Benchmark for melilite-type Ba2FeSi2O7

Lattice constant a: calculated: PBE+U 8.409 Å | experiment: 8.326 Å (300 K, powder XRD); 8.319 Å (1.7 K, neutron powder diffraction)
Net moment: calculated: PBE+U 0 μB/atom; r²SCAN 0 μB/atom | experiment: 0.3217 μB (saturation moment per atom, tetragonal melilite, single crystal, 0.6 K, pulsed-field magnetization)
Lattice constant c: calculated: PBE+U 5.407 Å | experiment: 5.334 Å (1.7 K, neutron powder diffraction); 5.34 Å (300 K, powder XRD)